DFT results

Formula	Space group	System	measured	Theory	Remark	Result
AlCoCu	I4mm	at 8 GPa	-	PBEsol+DMFT	-	largest paramagnetic-state d-shell local moment at long times 0.154 Bohr magnetons; maximum equal-time d-shell moment 1.349 Bohr magnetons; quasiparticle mass enhancement 1.330
NiRu3	P4/mmm	-	-	GGA-PBEsol	-	crystallographic density Dx 11.84 g/cm³; mean NN distance 2.587 Å; a-axis lattice constant 2.632 Å; cell parameter along the c axis 7.325 Å; average distance from the Ru site to its first coordination shell 2.736 Å
Hg4SSe3	Pmm2	-	-	r2SCAN+rVV10	-	enthalpy of formation -0.2 eV per atom
Al2SSeTe	P1	P1 order with 52% unlike pairs	-	PET-OMat-S (machine-learned potential)	-	volume 27 Å^3/atom
CuNaO3Zr	Cmcm	-	-	SevenNet-0 (machine-learned potential)	-	volume 15 Å^3/atom
As2BGa3PSb	P1	-	-	r²SCAN	-	enthalpy of formation -0.2 eV per atom
Ga4In2S3Te3	Cm	+4.5% shear strain between [010] and [001]	-	optB88-vdW	-	calculated energy gap 0.9 eV
LiCrO2	C2/m	+1.5% biaxial strain in the (001) plane	unstrained LiCrO2 (R-3m): ordered moment = 2.68 μB (for Cr, give or take 0.13)	GGA-PBEsol	-	largest on-site spin moment 2.643 Bohr magnetons; strain energy 3.498 meV atom⁻¹; ⟨σ∥⟩ (tension positive) 4.781 GPa
Co6NiSi2Ta2	P3m1	-	-	BEEF-vdW	-	enthalpy of formation -0.2 eV per atom
FePd9Zn2	P4/mmm	-	-	r²SCAN	-	calculated energy gap 0.0 eV
Al3NiRu	P3m1	-	-	HSE	-	bulk modulus B0 148 GPa
CdO3Zn2	P3m1	+0.75% biaxial strain in the (10-10) plane	-	r²SCAN	-	volume 13 Å^3/atom
Nb3W5	Im-3m	-3.6% biaxial strain in the (001) plane, other dimensions held	-	GGA-PBEsol	-	D(E) averaged from about 0.2 eV below to about 0.2 eV above EF 0.435 states/eV per atom; strain energy 89.38 meV atom⁻¹; ⟨σ∥⟩ (tension positive) -26.67 GPa
Ga2In2Se3Te3	P2/m	-	-	HSE06+D3(BJ)	-	D(E) averaged from about 0.2 eV below to about 0.2 eV above EF 0.184 states/eV per atom
wurtzite ZnTe	P63mc	+2% uniaxial strain along [11-20]	unstrained ZnTe (F-43m): hole mass = 0.6 m_e (300 K)	GLLB-SC	-	hole conductivity effective mass (directional harmonic mean) 0.272 m_0
Al2Te5	C2/m	on the lattice of Tl2Te5	-	BLYP	-	D(E) averaged from about 0.2 eV below to about 0.2 eV above EF 0.507 states/eV per atom
HfSe10Sn4	P-3m1	+1% biaxial strain in the (0001) plane	-	HSE06@PBE	-	calculated direct gap Eg,dir 1.613 eV
PbS	I4/mmm	-	PbS (Fm-3m): formation enthalpy = -100.4 kJ/mol (298 K)	MACE-MPA-0 (machine-learned potential)	doubtful: it includes the strain energy of another functional's geometry	enthalpy of formation -0.5 eV per atom
Cd6Mg2S7Se	P3m1	-	-	r²SCAN	-	crystallographic density Dx 4.232 g/cm³; mean NN distance 2.524 Å; a-axis lattice constant 4.151 Å; cell parameter along the c axis 27.00 Å; Mg-site bond length averaged over the 4 nearest neighbours 2.497 Å
Cd3Sn2Se2Te3	C2/m	-	-	GGA-PBEsol	-	volume 27 Å^3/atom
Al2FeIr2MnNb2	P-4m2	+1.5% biaxial strain in the (001) plane	-	HSE	-	D(E) averaged from about 0.2 eV below to about 0.2 eV above EF 0.137 states/eV per atom; DOS spin polarization near EF 82.35 %; largest on-site spin moment 1.936 Bohr magnetons
In3Se	I4/mmm	-	-	r²SCAN	-	enthalpy of formation -0.1 eV per atom
Cu3SbS4	Amm2	Ima2 order	Cu3SbS4 (I-42m): formation enthalpy = -248 kJ/mol (powder, 298 K, EMF)	HSE	doubtful: it includes the strain energy of another functional's geometry	enthalpy of formation -0.2 eV per atom
AlMgSbTe4	I-4	-	-	mTASK	-	electron effective mass 0.52 m_0